Simulation summary

Crystal  Space group  Case  Theory  Remark  Result  observed
Hf3Zr3As3PN2  Cm  -  r2SCAN  -  average DOS within approximately ±0.4 eV of the Fermi level 0.161 states/eV per atom; highest phonon frequency at q = 0 for the cell used in the calculation 445.5 cm-1; excess enthalpy over a mechanical mixture of R3m HfZrAsP and R3m HfZrAsN 50.53 meV/atom  -
BaCaOTe  P6_3mc  -  PBEsol  -  average electron effective mass 0.34 m₀  -
ZrTiMoN3  Imm2  -  HSE06  -  computed electronic band gap 0.00 eV  -
SbTeY2  R3m  -  vdW-DF-cx  -  average volume per atom 29.0 Å3/atom  -
Cu3Se2  R32  at the lattice parameters of Pd3Se2  r2SCAN  doubtful  phonon-limited basal-plane resistivity at 300 K 225.8 μΩ-cm; c-axis electron-phonon resistivity at 300 K 285.7 μΩ-cm; electron-phonon mass enhancement parameter λ 1.555; electron MFP at 300 K 1.039 nm  -
BrClI4Rb2Zr  I4mm  -  HSE06  -  average volume per atom 41.9 Å3/atom  -
ordered Ba0.5Sr0.5Ag2GeSi  Amm2  under biaxial strain of +4.5% in the (001) plane, other dimensions fixed  PBEsol  -  lowest optical phonon frequency at Γ (imaginary shown as negative) 37.68 cm-1  -
AlAsBi4In4  R3m  at the lattice parameters of In4AlAsSb4  r²SCANh+SOC  -  computed electronic band gap 0.20 eV  -
Sr2AuSb  Amm2  -  MN12-SX  -  computed electronic band gap 0.27 eV  -
GaIrRhTi  F-43m  -  MS0  -  average volume per atom 14.1 Å3/atom  -
Ca2PdRh  Fm-3m  -  PBEsol  -  E_form -0.41 eV per atom  -
BaLaCu2Zn2  P-3m1  -  r²SCAN+SOC  -  E_form -0.19 eV per atom  -
Cu4ZrTe4  I-42m  -  PBEsol  -  average electron effective mass 0.61 m₀  -
Au2Pt  P-3m1  -  HSE06  -  average DOS within approximately ±0.2 eV of the Fermi level 0.322 states/eV per atom; ⟨vF⟩ 10.39 10⁵ m/s  -
Cd2Zn4S2TeSe3  C2  -  r2SCAN  without LO-TO splitting  highest-frequency Γ mode without LO–TO splitting 288 cm-1  -
trigonal BaSi2  P-3m1  +1.5% biaxial strain in the (0001) plane, other dimensions held  PET-OMAD-S (machine-learned potential)  -  energy relative to the unstrained structure 4.996 meV/atom; average in-plane stress (tensile positive) 1.998 GPa  -
GeSi3TiW  P4mm  -  BEEF-vdW  -  E_form -0.25 eV per atom  -
titania-II  -  -  SevenNet-0 (machine-learned potential)  -  average volume per atom 10.5 Å3/atom  TiO2 (P42/mnm): volume 10.38 Å³/atom (diffraction)
CdPb3Te4  Pmm2  -  PBE0  -  computed Eg^dir 1.718 eV  -
antiferrodistortive strontium titanium oxide  -  -  HSE06  -  computed electronic band gap 3.37 eV  band gap 3.25 eV (perovskite, single crystal, 8 K, time-gated photoluminescence)
MoSnW  I4/mmm  biaxially strained by +0.5% in the (001) plane  rev-vdW-DF2  -  average DOS within approximately ±0.2 eV of the Fermi level 0.354 states/eV per atom  -
ordered Ba0.25Sr0.75NiSi  I4mm  biaxially strained by +1.5% in the (100) plane  HSE06  -  average DOS within approximately ±0.4 eV of the Fermi level 0.525 states/eV per atom; energy relative to the unstrained structure 2.314 meV/atom; average in-plane stress (tensile positive) 0.927 GPa  -
As2BaTi  P6_3/mmc  biaxially strained by +2.4% in the (0001) plane  vdW-DF3-opt2  -  average DOS within approximately ±0.2 eV of the Fermi level 0.322 states/eV per atom  -
ordered Mg0.2Cd0.8Se  R3m  biaxially strained by +2.4% in the (0001) plane  HSE06  without LO-TO splitting  highest-frequency Γ mode without LO–TO splitting 294 cm-1  -